First-principles data

Ge2Te5 (C2/m), on the lattice of Sn2Te5 / evGW0@r2SCAN / theoretical energy gap: 1.1 eV
wurtzite MgTe, +4.5% shear strain between [11-20] and [0001] / M06-HF / theoretical energy gap: 7.4 eV; vs lab value: unstrained MgTe (β, wurtzite, P63mc): band gap = 3.49 eV (direct)
Zr$_{3}$SiO$_{8}$ (I$\bar{4}$2m, tetragonal), on the lattice of Zr3GeO8 / GLLB-SC / theoretical energy gap: 7.0 eV
cesium sodium iridium chloride Cs$_{2}$NaIrCl$_{6}$ (P$\bar{3}$m1, trigonal) / HISS / theoretical energy gap: 4.5 eV
Li$_{2}$Sr$_{2}$PBi (P$\bar{6}$m2, hexagonal) / r2SCAN / theoretical energy gap: 1.2 eV
brookite TiO2 (Pbca), +6.75% shear strain between [100] and [001] / HSE06 / theoretical energy gap: 3.9 eV; vs lab value: unstrained TiO2 (brookite, Pbca): band gap = 3.23 eV
magnesium zinc sulfide MgZn$_{3}$S$_{4}$ (P$\bar{4}$m2, tetragonal), on the lattice of MgCd3S4 / PBE0 / theoretical energy gap: 3.4 eV; vs lab value: Zn0.75Mg0.25S (alloy, P63mc): band gap = 3.95 eV (film, 300 K, optical transmission)
cadmium mercury zinc selenide CdHgZnSe$_{3}$ (P3m1, trigonal) / r2SCAN / theoretical energy gap: 0.4 eV
K3TeH (Pm-3m) / HSE12 / theoretical energy gap: 4.1 eV
niobium tungsten boride Nb$_{2}$WB$_{6}$ (R$\bar{3}$m, rhombohedral) / LDA / theoretical energy gap: 0.0 eV
zirconium titanium sulfide ZrTi$_{3}$S$_{8}$ (R$\bar{3}$m, rhombohedral) / vdW-DF2 / theoretical energy gap: 0.0 eV
vanadium indium oxide VInO$_{3}$ (R$\bar{3}$, rhombohedral) / HSE06 / theoretical energy gap: 2.4 eV
HfTi$_{2}$CN (Imm2, orthorhombic) / HSE06 / theoretical energy gap: 0.0 eV
MgGe$_{2}$HgTe$_{4}$ (P2/m, monoclinic) / HSE06 / theoretical energy gap: 0.0 eV
NH$_{4}$At (Imm2, orthorhombic), +2% biaxial strain in the (001) plane, other dimensions held / HSE06 / theoretical energy gap: 3.8 eV
K$_{2}$C$_{4}$N$_{4}$IBr (C2/m, monoclinic) / HSE06 / theoretical energy gap: 5.9 eV